monoclinic ordered MoSe1.25S0.75 [Cm], uniaxial [010] strain of +1%
functional: r2SCAN+D3(BJ)
volume: 19.7 Å³ per atom

triclinic B4N2AsP [P1]
functional: GFN1-xTB (tight binding)
volume: 10.2 Å³ per atom

hexagonal Sr2Ag2CTe [P-6m2]
functional: DFT-PBEsol
volume: 23.9 Å³ per atom

β-elemental tin [I4_1/amd]
functional: DFT-r2SCAN
volume: 27.6 Å³ per atom
expt.: volume 27.05 Å³/atom (diffraction)

KYHf2O6 [Amm2]
functional: DFT-PBE
volume: 14.0 Å³ per atom

orthorhombic Ta2W3 [Fmmm]
functional: DFT-r2SCAN
volume: 16.6 Å³ per atom

tetragonal KNa2AgO2 [I4mm]
functional: PBE+D3
volume: 18.4 Å³ per atom

cubic sodium lanthanum titanate [Fm-3m]
functional: MACE-MPA-0 (machine-learned potential)
volume: 11.9 Å³ per atom

orthorhombic GeSi5 [Amm2]
functional: PET-MAD-S 1.6 (machine-learned potential)
volume: 20.6 Å³ per atom

monoclinic LiSbS2 [C2/c], -0.5% isotropic strain within the (100) plane
functional: DFT-PBEsol
volume: 19.5 Å³ per atom

O'3-sodium nickelate
functional: DFT-PBEsol
volume: 9.8 Å³ per atom
expt.: volume 9.98 Å³/atom (diffraction)

trigonal ordered MoS1.5Se0.5 [P-3m1], ordered P-3m1 structure with 5% unlike-atom pairs
functional: DFT (LDA)
volume: 17.5 Å³ per atom